First-principles data

SrGa2S4 (Ama2) | DFT (r2SCAN) | formation enthalpy -1.37 eV/atom
Zr₂(BO₄)(PO₄) (No. 82) | DFT (r2SCAN) | formation enthalpy -2.98 eV/atom
LaGeNbSe₅ (No. 1) | r2SCAN+rVV10 | formation enthalpy -1.15 eV/atom
VPdSi (Pnma) | DFT (PBEsol) | formation enthalpy -0.56 eV/atom
MgB₂O₄ (No. 82) | DFT (r2SCAN) | formation enthalpy -2.71 eV/atom
C10H8 (P21/c) | r2SCAN+rVV10 | formation enthalpy -0.01 eV/atom; vs lab value: formation enthalpy = 78.53 kJ/mol (298.15 K, combustion calorimetry)
GeSi₂N₄ (No. 9) | DFT (r2SCAN) | formation enthalpy -0.91 eV/atom
La₃PtBi₂Sb (No. 160) | r2SCAN+D4 | formation enthalpy -1.28 eV/atom
Ni₂Rh₂O₅ (No. 147) | r2SCAN+U | formation enthalpy -1.02 eV/atom
V2AuGe (P1) | DFT (r2SCAN) | formation enthalpy -0.26 eV/atom
NiAl₂Cl₈ (No. 15) | r2SCAN+U+rVV10 | formation enthalpy -1.54 eV/atom
Ca₂Cu₃Mn₃Tc₈O₂₄ (No. 115) | r2SCAN+U | formation enthalpy -1.83 eV/atom
Cr₂NbO₆ (No. 60) | r2SCAN+U | formation enthalpy -2.51 eV/atom
AlGeO3 (P-31m) | DFT (r2SCAN) | formation enthalpy -2.46 eV/atom
Ni₂GeS₄ (No. 227) | r2SCAN+rVV10 | formation enthalpy -0.46 eV/atom
PtInSi₂ (No. 2) | DFT (r2SCAN) | formation enthalpy -0.33 eV/atom
MgAl₃GeN₅ (No. 160) | DFT (r2SCAN) | formation enthalpy -1.06 eV/atom
Ta₄N (No. 10) | DFT (r2SCAN) | formation enthalpy -0.62 eV/atom
FeNi2Ge3 (Pnma) | DFT (r2SCAN) | formation enthalpy -0.14 eV/atom
Y₂ZrGeSe₆ (No. 12) | r2SCAN+rVV10 | formation enthalpy -1.54 eV/atom
SnSe (No. 160), non-spin-polarized | r2SCAN+rVV10 | formation enthalpy -0.44 eV/atom; vs lab value: SnSe (Pnma): formation enthalpy = -88.7 kJ/mol (298.15 K)
C14 Laves phase NbFe₂ | DFT (r2SCAN) | formation enthalpy -0.02 eV/atom; vs lab value: formation enthalpy = -61.505 kJ/mol (298 K)
ReSi18N30H11 (P1) | DFT (r2SCAN) | formation enthalpy -0.93 eV/atom
CuSiO₃ (No. 83) | r2SCAN+U+rVV10 | formation enthalpy -2.11 eV/atom
GaSn₂O₃(BO₃) (No. 14) | r2SCAN+rVV10 | formation enthalpy -1.99 eV/atom
CrNiSi₂ (No. 4) | DFT (r2SCAN) | formation enthalpy -0.25 eV/atom
Ba₃Cu₂Ga (No. 194) | DFT (r2SCAN) | formation enthalpy -0.10 eV/atom
Sr₂Al₂HfO₇ (No. 113) | DFT (r2SCAN) | formation enthalpy -3.35 eV/atom
Ni₂AlZr₂N₅ (No. 6) | DFT (r2SCAN) | formation enthalpy -1.06 eV/atom
Tl₂Hg₃Te₄ (No. 26) | r2SCAN+rVV10 | formation enthalpy -0.20 eV/atom
Nb₇Fe₄Ge₂ (No. 12) | DFT (r2SCAN) | formation enthalpy -0.20 eV/atom
TiNb₂O₆ (No. 136) | r2SCAN+U | formation enthalpy -3.00 eV/atom